First-principles data

C4H6AuF6N2P in Pa-3, no. 205, +2% [110] uniaxial strain by rVV10 (remark: doubtful: the cells may differ in a second way, such as a distortion that only some of them made, so their differences needn't come from the stated change) -> computed E_gap 4.4 eV
TiSn3SSe7 in P3m1 by optB88-vdW -> atomic volume 26 Å3/atom
InAl5PSb5 in P3m1, no. 156 by AM05 -> computed E_gap 0.0 eV
CdMgSTe in I-4m2, no. 119, external pressure of 2 GPa by hybrid DFT (HSE06) (remark: doubtful: the average over energy may be far from the value at the Fermi level itself, and can even change the other way) -> density of states within about 0.2 eV of the Fermi energy 0.025 states/eV per atom
EuSrTi2O6 in I-42m, no. 121, under biaxial strain of -1.5% in the (001) plane by PBEsol+SOC -> magnetization M 0.7 μB per atom
Ir3CuAl4 in I4/mmm, I4/mmm order with 50% unlike pairs by SevenNet-0 (machine-learned potential) -> isotropic shear modulus μ (Hill approximation) 23.34 GPa, Young's modulus (Voigt–Reuss–Hill average) 67.20 GPa, ω_max(Γ) of the simulation cell 368.1 cm-1, relative energy E_rel (reference: P4/mmm ordering) -3.763 meV per atom, Voigt-Reuss-Hill Poisson ratio ν_VRH 0.440, speed of sound (longitudinal, polycrystalline) 4.380 km s⁻¹
Pt5Cu in P-6m2, no. 187 by GAM -> density of states within about 0.2 eV of the Fermi energy 1.323 states/eV per atom
FePd5Sb in P4/mmm by hybrid DFT (HSE06) (remark: doubtful: it includes the strain energy of another functional's geometry) -> E_form -0.5 eV atom⁻¹
La2IrO5 in I4/m, no. 87, under biaxial strain of +0.8% in the (100) plane by MACE-MPA-0 (machine-learned potential) -> E_strained − E_unstrained 0.989 meV per atom, average in-plane stress (tensile positive) 1.298 GPa
GeSi5 in P3m1, no. 156, +2.4% [11-20] uniaxial strain by GFN1-xTB (tight binding) -> E_strained − E_unstrained 4.678 meV per atom, uniaxial stress σ (positive in tension) 2.740 GPa
TaMn2Ga in P4/mmm, no. 123 by DFT (r2SCAN) -> E_form -0.1 eV atom⁻¹
SnPbMg2Se2Te2 in P3m1, no. 156 by TASK -> strong-absorption onset (α = 10 μm⁻¹) 3.051 eV, reflectance (589 nm) 22.06 %, n(589 nm) 2.771, optical constant k at λ = 589 nm 0.000, n(193 nm) 1.037, optical constant k at λ = 193 nm 1.481
NaFeSb2O6 in R3, no. 146 by hybrid DFT (HSE06) (remark: not the ground state) -> computed E_gap 2.9 eV
RhAsS in Pmn21 by BEEF-vdW -> isotropic shear modulus μ (Hill approximation) 72.85 GPa, Young's modulus (Voigt–Reuss–Hill average) 183.4 GPa, Voigt-Reuss-Hill Poisson ratio ν_VRH 0.259, speed of sound (longitudinal, polycrystalline) 5.796 km s⁻¹, polycrystalline transverse sound velocity 3.308 km s⁻¹, θD from elastic constants 422.0 K
Ba2ScTaO6 in P4/mmm, no. 123, -0.5% [001] uniaxial strain by PET-OMat-S (machine-learned potential) -> E_strained − E_unstrained 0.217 meV per atom, uniaxial stress σ (positive in tension) -0.974 GPa
Al3NiRh in P3m1, no. 156 by DFT (PBEsol) -> density of states within about 0.2 eV of the Fermi energy 0.398 states/eV per atom, isotropic shear modulus μ (Hill approximation) 76.27 GPa, Young's modulus (Voigt–Reuss–Hill average) 195.4 GPa, elastic tensor component C11 238.1 GPa, elastic tensor component C12 103.9 GPa, elastic tensor component C13 90.46 GPa
In3AsSb2 in Cm, no. 8, +0.8% [010] uniaxial strain by DFT (r2SCAN) -> computed E_gap 0.0 eV
carbon dioxide in Pbcn, no. 60 by HSE06+D3 (remark: doubtful: two programs disagree under rVV10) -> cell length a 4.863 angstrom, unit-cell edge length b 6.433 angstrom
Ba5Bi2OSe in P4/mmm, no. 123, with the lattice vectors of Ba5Bi2OTe by DFT (r2SCAN) -> K0 30 GPa
beta-tungsten diphosphide, [100]–[001] shear strain: +1.2% by vdW-DF-cx -> computed E_gap 0.0 eV [expt.: unstrained WP2 (Cmc21): band gap = 0 eV (a metal, no gap)]
RbCrSnSe4 in P1, no. 1, ordered P1 structure with 67% unlike-atom pairs by LDA+U -> magnetization M 0.4 μB per atom
Al2SnI6 in R3, no. 146, with the lattice vectors of Ga2SnI6 by r²SCAN+D3(BJ) -> computed minimum direct band gap 2.519 eV
LaFeSnN in P4/nmm, no. 129, FM by DFT (r2SCAN) -> computed E_gap 0.0 eV
Ga3AlN3As in Pm, no. 6 by DFT (PBEsol) -> atomic volume 14 Å3/atom
Cd4STe3 in R3m, no. 160, with the lattice vectors of Hg4STe3 by HSEsol -> computed minimum direct band gap 0.943 eV
lithium ozonide in Imm2, no. 44 by DFT (PBEsol) -> density of states within about 0.2 eV of the Fermi energy 0.189 states/eV per atom, mean Fermi speed 3.527 10⁵ m/s
TiMnSe4 in P2/m, no. 10 by PBEsol+DMFT -> long-time d-shell moment in the paramagnet (maximum over sites) 2.944 μ_B, maximum instantaneous local moment of a d shell 3.219 μ_B
YSc2Ga2N5 in I4/mmm by DFT (r2SCAN) -> computed minimum direct band gap 0.549 eV
TeSe in P1 by PET-OMAD-S (machine-learned potential) -> K0 31 GPa
Hf2MnCo3 in R-3m, no. 166, -1.5% biaxial strain in (0001), no Poisson relaxation by DFT (PBEsol) -> mean nearest-neighbor separation 2.499 angstrom, shortest bond length from Hf to its first coordination sphere 2.762 angstrom, longest center-to-vertex distance in the Hf coordination polyhedron 2.929 angstrom
Cs2SiH6 in Fm-3m, +1% uniaxial strain along [001] by GAM -> E_strained − E_unstrained 0.069 meV per atom, uniaxial stress σ (positive in tension) 0.208 GPa
PbZn4S3Se2 in I4mm, no. 107 by r²SCAN-L (remark: doubtful: it includes the strain energy of another functional's geometry) -> E_form -0.5 eV atom⁻¹